{"formula": "CdNiSn₂N₄", "sg": "P222₁, no. 17", "case": "periodic 2/2 multilayer", "xc": "DFT-PBEsol", "total magnetic moment per atom [μB per atom]": 0.24}
{"formula": "TaCo2Al", "sg": "Fm-3m", "xc": "WC", "total magnetic moment per atom [μB per atom]": 0.48, "lab value": "saturation moment per atom 0.375 μB"}
{"formula": "ordered FeCo₂Al₀.₅Ga₀.₅", "sg": "P4/mmm, no. 123", "case": "periodic 1/1 multilayer", "xc": "PBEsol+SOC", "total magnetic moment per atom [μB per atom]": 1.24}
{"formula": "ε-Fe₃N", "xc": "DFT-r2SCAN", "total magnetic moment per atom [μB per atom]": 1.84, "lab value": "saturation moment per atom 1.51 μB (average per Fe atom)"}
{"formula": "FeCo2Pt2Pd3", "sg": "P4/nmm", "case": "2 + 2 superlattice", "xc": "DFT (LDA)", "total magnetic moment per atom [μB per atom]": 0.95}
{"formula": "β-Co", "xc": "PBEsol+SOC", "total magnetic moment per atom [μB per atom]": 1.62, "lab value": "saturation moment per atom 1.7 μB (fcc, approximate value)"}
{"formula": "TiAu₅", "sg": "Cmmm, no. 65", "xc": "MS0", "total magnetic moment per atom [μB per atom]": 0.17}
{"formula": "Fe₄Al₃Si", "sg": "P4/mmm, no. 123", "xc": "MGGAC", "total magnetic moment per atom [μB per atom]": 0.22}
{"formula": "rutile VO₂", "xc": "DFT (LDA)", "total magnetic moment per atom [μB per atom]": 0.29}
{"formula": "SmCoSi", "sg": "P4/nmm, no. 129", "xc": "DFT-PBEsol", "total magnetic moment per atom [μB per atom]": 2.02}
{"formula": "Ti₂Co₃Ir₃", "sg": "R3̄m, no. 166", "case": "periodic 2/2 multilayer", "xc": "DFT-PBEsol", "total magnetic moment per atom [μB per atom]": 0.21}
{"formula": "NpO2F2", "case": "sheet", "xc": "rev-vdW-DF2", "total magnetic moment per atom [μB per atom]": 0.20}
{"formula": "Na₂ZnFeF₆", "sg": "Amm2, no. 38", "case": "periodic 2/2 multilayer", "xc": "WC", "total magnetic moment per atom [μB per atom]": 0.40}
{"formula": "Fe₂PtNi₃", "sg": "P4/mmm, no. 123", "xc": "DFT-r2SCAN", "total magnetic moment per atom [μB per atom]": 1.33}
{"formula": "Cd₄CoCu₃", "sg": "P4/mmm, no. 123", "xc": "HSEsol", "total magnetic moment per atom [μB per atom]": 0.24}
{"formula": "ordered Fe₃Al₀.₅Ga₀.₅", "sg": "P4/mmm, no. 123", "case": "periodic 1/1 multilayer", "xc": "DFT-r2SCAN", "total magnetic moment per atom [μB per atom]": 1.76}